{"formula": "AlIn2Sb3", "sg": "I-4m2, #119", "case": "(1 0 0) facet, 4.5 Å slab", "xc": "PBE+D3(BJ)", "calculated direct band gap [eV]": 1.170}
{"formula": "CdCl2HgS4Sb2", "sg": "Pmn21, #31", "xc": "DFT-PBE", "calculated band-gap energy [eV]": 1.4}
{"formula": "Co4NiPt2", "sg": "C2/m, #12", "xc": "MACE-MPA-0 (machine-learned potential)", "frequency of the lowest Γ-point optical mode (negative values denote imaginary frequencies) [cm^-1]": 80.28}
{"formula": "ordered AlP0.6As0.4", "sg": "R3m, #160", "case": "(11-20) facet, 7.9 Å slab", "xc": "DFT-PBE", "valence band maximum below the vacuum level [eV]": 5.6}
{"formula": "rhombohedral Al4C3", "sg": "R-3m", "case": "(10-11) surface, 8.7 Å film", "xc": "DFT-PBEsol", "calculated band-gap energy [eV]": 1.3, "measured": "bulk Al4C3 (R-3m): band gap 3.0 eV (approximate value)"}
{"formula": "Al3AsP2", "sg": "C222, #21", "case": "neutral As_Al (next to 2 As and 2 P), calculated in a cell of 24 atoms", "xc": "PBE+D3", "calculated max. energy gap near E_F [eV]": 0.357, "calculated E_LUMO − E_HOMO [eV]": 0.000}
{"formula": "CaO4Zn3", "sg": "Amm2, #38", "case": "(0 1 0) facet, 11.8 Å slab", "xc": "WC", "EA [eV]": 3.9}
{"formula": "BaHgO2", "sg": "R-3m, #166", "xc": "SevenNet-l3i5 (machine-learned potential)", "cell volume per atom [Å^3/atom]": 25, "measured": "BaHgO2 (P6322): volume 20.59 Å³/atom (diffraction)"}
{"formula": "NZr2", "sg": "P42/mnm, #136", "case": "(1 0 0) facet, 10.7 Å slab", "xc": "CHGNet 0.3.0 (machine-learned potential)", "γ_surf [J/m2]": 1.2}
{"formula": "C15b Laves phase Cu4MgSn", "case": "neutral Vac_Sn, calculated in a cell of 24 atoms", "xc": "DFT-PBE", "density of electronic states g(E) within roughly 0.4 eV on either side of the Fermi level [states/eV per atom]": 0.327}
{"formula": "Li6TaNb2O6", "sg": "P-31m", "xc": "DFT-PBE", "remark": "doubtful: it includes the strain energy of another functional's geometry", "ΔE_f [eV atom⁻¹]": -1.7}
{"formula": "AlAsInSb", "sg": "P3m1, #156", "xc": "hybrid DFT (HSE06)", "calculated band-gap energy [eV]": 0.7}
{"formula": "CrO4Sn", "sg": "Cmmm, #65", "case": "(1 0 0) facet, 6.5 Å slab", "xc": "DFT-PBEsol", "E_vac − E_F [eV]": 6.9}
{"formula": "rock-salt GaN", "sg": "Fm-3m, #225", "case": "(0 0 1) facet, 8.4 Å slab", "xc": "DFT-PBE", "EA [eV]": 4.3, "measured": "GaN (wurtzite, P63mc): electron affinity 4.1 eV (298 K)"}
{"formula": "ClFNa2", "sg": "P4/mmm, #123", "xc": "MACE-MPA-0 (machine-learned potential)", "Voigt–Reuss–Hill shear modulus [GPa]": 17.08, "VRH Young's modulus [GPa]": 42.24, "ΔH_mix relative to NaF (Fm-3m) and NaCl (Fm-3m) [meV per atom]": 114.5, "ν_VRH": 0.236, "longitudinal sound speed in the polycrystalline material [km s⁻¹]": 4.766, "transverse acoustic velocity v_T in polycrystalline form [km s⁻¹]": 2.800}
{"formula": "O4ScTa", "sg": "I-4m2, #119", "case": "(1 0 0) facet, 5.9 Å slab", "xc": "hybrid DFT (HSE06)", "calculated band-gap energy [eV]": 3.6}